Calculated properties

NiAs-type NiTe (P63/mmc), (11-20) surface, 7.9 Å film / LDA / N(E) within ~0.2 eV of EF 0.668 states/eV per atom
TiNbO4 (Cmmm), (100) surface, 13.2 Å film / PBEsol / computed Eg 0.00 eV
monoclinic Mo1 N5 Ti4 (#12), neutral Ti vacancy (site 1 of 2), 30 atoms per supercell / r2SCAN / N(E) within ~0.4 eV of EF 0.321 states/eV per atom
Si3H, sheet, with Cl for the outermost H / HSE06 / electron affinity χ 4.56 eV
(11-20) rhombohedral Al1 N2 Sc1 surface (#166), film 6.1 angstroms in thickness / LDA (remark: doubtful: it includes the strain energy of another functional's geometry) / E_surf 2.86 J m-2
trigonal S1 Se1 Sn1 (#156), isolated sheet, layer count 2 / LDA / electron affinity χ 5.39 eV
SnGeSeTe (R3m), Sb substituting for Te, 1 in 7 / optB88-vdW (remark: doubtful: it relaxed to a cell whose proportions differ from the given one's by over 8%) / substitution energy 0.97 eV
hexagonal indium monosulfide (#194), isolated sheet, 1-layer-thick film / RPBE+D3(BJ) / E_vac − E_VBM 6.46 eV
tetragonal As2 Li2 Mg3 Se1 (#123), Bi-on-Se substitution, 1 of 4 replaced / PBEsol (remark: doubtful) / N(E) within ~0.4 eV of EF 0.300 states/eV per atom
rhombohedral Ag1 Al4 Ni3 (#166) / SevenNet-0 (machine-learned potential) / Debye temperature from elastic constants 352.9 K
tetragonal O4 Si1 Sn1 (#82) / PBE / computed minimum direct band gap 3.408 eV
triclinic Al2 In1 N6 Sc2 Y1 (#1), neutral antisite In on the Sc sublattice (site 1 of 2), relative to the pure elements, supercell of 36 atoms / PBE / formation enthalpy 3.64 eV
hexagonal Mo3 S8 Ta1 (#187) / revTPSS / N(E) within ~0.4 eV of EF 0.170 states/eV per atom
(11-20) rhombohedral Ba2 F3 H1 surface (#160), film 6.6 angstroms in thickness / PBE0@PBE / computed Eg 4.62 eV
(001) orthorhombic C1 N4 Ti4 V1 surface (#71), film 7.4 angstroms in thickness / PBEsol / vacuum work function 3.33 eV
(100) orthorhombic Ag2 Cu1 Sn1 surface (#59), film 9.4 angstroms in thickness / PBE / mean nearest-neighbour (NN) spacing 2.844 angstrom / z_max − z_min of the slab's atomic positions 7.300 angstrom / shortest interatomic distance 2.768 angstrom
Cd3Hg2Te5 (I-4m2), (100) surface, 4.6 Å film / PBEsol / E_surf 0.20 J m-2
B2 CoFe (#221) / PBE / V/N 11.5 Å3/atom [expt.: volume = 11.66 Å³/atom (diffraction)]
cubic perovskite BaMoO3 (Pm-3m), neutral O vacancy, 40-atom cell, from the pure elements / PBEsol (remark: doubtful) / formation enthalpy 5.88 eV
(10-10) trigonal Cd1 Mg2 O3 surface (#164), film 5.4 angstroms in thickness / r2SCAN / E_surf 2.46 J m-2
tetragonal Al3 Co1 Pt1 Ru1 (#99), Au-on-Ru substitution, 1 of 4 replaced / PBEsol (remark: doubtful: the average over energy may be far from the value at the Fermi level itself, and can even change the other way) / near-EF spin polarization 2.82 %
(010) monoclinic Co4 Hf1 Si4 Zr1 surface (#12), film 5.5 angstroms in thickness / r²SCAN+rVV10 (remark: doubtful: it includes the strain energy of another functional's geometry) / E_surf 3.06 J m-2
graphite (carbon) (#194), isolated sheet, layer count 3 / r2SCAN / vacuum work function 4.35 eV [expt.: C (graphene, P63/mmc): work function = 4.6 eV (monolayer)]
Bi1 Sb1 Se3, isolated sheet / PBE / mean nearest-neighbour (NN) spacing 2.816 angstrom / geometric thickness (center to center of the outermost atoms) 6.987 angstrom / lattice constant a 4.115 angstrom / unit cell dimension b 7.176 angstrom / mean bond length at the Se site for 3-fold coordination 2.904 angstrom